First-principles data

With WC, we obtain for InAl₂ (P3̄m1, No. 164) a theoretical band gap of 0.00 eV. With HSEsol, we obtain for Be₃Mg₃SeTe₅ (P3m1, No. 156) a theoretical band gap of 2.68 eV. With GGA-PBEsol, we obtain for MnB₄ (Immm, No. 71) (biaxial ε∥ = +2.4%, (100) plane) a theoretical band gap of 0.00 eV. With r²SCAN, we obtain for Sr₂Pd₄As₃ (I4̄m2, No. 119) (biaxial ε∥ = +1%, (001) plane) a theoretical band gap of 0.00 eV. With HSE12, we obtain for SrMgNi₂Si₂ (P3̄m1, No. 164) (lattice fixed to that of SrMgPt₂Si₂) a theoretical band gap of 0.00 eV. Calculations on Cu₂VAlO₄ (P3̄m1, No. 164) with HSE06 yield a theoretical band gap of 0.00 eV. With LDA, we obtain for TlOBr (Pmmn, No. 59) a theoretical band gap of 0.56 eV. With HSE06, we obtain for Ge₃Sn₈C (P3m1, No. 156) a theoretical band gap of 0.00 eV. Calculations on In₃Al₂BP₆ (P3m1, No. 156) with HSE06 yield a theoretical band gap of 0.59 eV. With TASK, we obtain for LaBiAl2O6 (P4/mmm) a theoretical band gap of 4.21 eV. With GGA-PBEsol, we obtain for Ni₄AuIn (C2/m, No. 12) (lattice fixed to that of Pd₄AuIn) a theoretical band gap of 0.00 eV. Calculations on ZrNiGa (P-62m) (on the lattice of TiNiGa) with optB88-vdW yield a theoretical band gap of 0.00 eV. With GGA-PBEsol, we obtain for La₆SbPO₆ (Cm, No. 8) a theoretical band gap of 0.58 eV. With rev-vdW-DF2, we obtain for MoP₂ (C2/m, No. 12) a theoretical band gap of 0.00 eV. As measured, MoP2 (orthorhombic Cmc21) has a band gap of 0 eV (metallic, no gap). Calculations on Ga₂AsSb (Aem2, No. 39) with HSE06 yield a theoretical band gap of 0.88 eV. When GaAs0.5Sb0.5 (alloy, F-43m) is measured, the band gap is 0.81 eV. Calculations on Y₃Cu₄Al₂ (C2/m, No. 12) with HSE06 yield a theoretical band gap of 0.00 eV.